Calculated properties

Q: What does DFT (LDA) give for In2SeS (Pm)?
A: The calculated smallest direct gap is 0.436 eV.

Q: What does PBE0@PBE give for alpha-lithium metaaluminate(11-20) surface (#166) (8.4 Å film)?
A: The calculated smallest direct gap is 5.941 eV.

Experiment gives bulk ZnTe (F-43m) a band gap of 2.2 eV (approximate).
Task: estimate the r2SCAN+D3(BJ) result for zinc telluride(110) surface (19.3 Å film).
Answer: calculated smallest direct gap 2.131 eV

Q: What does DFT-PBEsol give for a sheet of TiAsCl (#156) (1 layer)?
A: The calculated smallest direct gap is 0.881 eV.

Measurements on bulk Mg2Sn (Fm-3m) find a smallest direct gap of 1.2 eV.
Task: estimate the DFT-PBEsol result for antifluorite magnesium stannide(110) surface (9.5 Å film).
Answer: calculated smallest direct gap 0.283 eV

Task: estimate the DFT-HSE06 result for ordered In0.4Al0.6P(100) surface (#44) (6.0 Å film).
Answer: calculated smallest direct gap 1.386 eV

Task: estimate the DFT (LDA) result for Na3I2Br(11-20) surface (#187) (8.6 Å film).
Answer: calculated smallest direct gap 3.435 eV

Q: What does DFT-r2SCAN give for ordered Hg0.5Mg0.5Te (#160)?
A: The calculated smallest direct gap is 0.608 eV.

Q: What does DFT-PBEsol give for the (010) surface of KScBr4 (Cmmm) (10.6 Å film)?
A: The calculated smallest direct gap is 2.449 eV.

In the lab, bulk CaSe (NaCl structure, Fm-3m) shows a smallest direct gap of 4.9 eV (2 K, at X).
Task: estimate the DFT-PBEsol result for NaCl-type calcium selenide(110) surface (8.3 Å film).
Answer: calculated smallest direct gap 2.135 eV

Task: estimate the DFT-PBEsol result for ordered Hf0.5Ti0.5O2(110) surface (#12) (10.9 Å film).
Answer: calculated smallest direct gap 3.286 eV

Q: What does HSE06@PBE give for Ga3P2As(100) surface (#119) (7.8 Å film)?
A: The calculated smallest direct gap is 2.318 eV.

Q: What does DFT-PBE give for a (001) film of potassium fluoride (about 14 Å thick, with Rb for the outermost K)?
A: The calculated smallest direct gap is 4.812 eV.

Experimentally, GaP0.5As0.5 (alloy, F-43m) has a smallest direct gap of 2.04 eV (polycrystal, 1e+17 carriers per cm³, 300 K, electroreflectance).
Q: What does DFT-PBEsol give for chalcopyrite GaP0.5As0.5(110) surface (9.8 Å film)?
A: The calculated smallest direct gap is 1.091 eV.

Task: estimate the DFT-PBEsol result for Sc2AlInN4 (Cm).
Answer: calculated smallest direct gap 1.548 eV

As measured, GaSb (P63mc) has a band gap of 0.84 eV (nanostructure, monochromated valence EELS onset).
Q: What does HSE06@PBE give for 2H-gallium antimonide(10-10) surface (14.9 Å film)?
A: The calculated smallest direct gap is 1.163 eV.

Measurements on bulk LiGaTe2 (chalcopyrite, I-42d) find a band gap of 2.31 eV.
Task: estimate the GLLB-SC result for the (110) surface of chalcopyrite LiGaTe2 (I-42d) (9.1 Å film).
Answer: calculated smallest direct gap 3.224 eV

Q: What does DFT-HSE06 give for ordered AlSb0.5P0.5 (#160)?
A: The calculated smallest direct gap is 1.182 eV.

Task: estimate the DFT-PBE result for SnPbSTe(11-20) surface (#160) (4.4 Å film).
Answer: calculated smallest direct gap 1.425 eV

Q: What does HSE06@PBE give for caesium dichloroiodide(11-20) surface (#166) (6.0 Å film)?
A: The calculated smallest direct gap is 3.679 eV.

Task: estimate the DFT-PBE result for Ge5SSeTe3 (Cm).
Answer: calculated smallest direct gap 0.645 eV

When HgS (F-43m) is measured, the optical gap is 0.54 eV (film, absorption edge from transmission and reflection).
Q: What does HSE03 give for β-HgS (F-43m)?
A: The calculated smallest direct gap is 0.246 eV.

Q: What does DFT-HSE06 give for GeSc2Te4(100) surface (#119) (11.7 Å film)?
A: The calculated smallest direct gap is 1.343 eV.

Experimentally, GeSe (Pnma) has a smallest direct gap of 1.52 eV (nanostructure, 4 layers, diffuse reflectance).
Q: What does HSE06@PBE give for a sheet of alpha-GeSe (Pnma) (3 layers)?
A: The calculated smallest direct gap is 1.370 eV.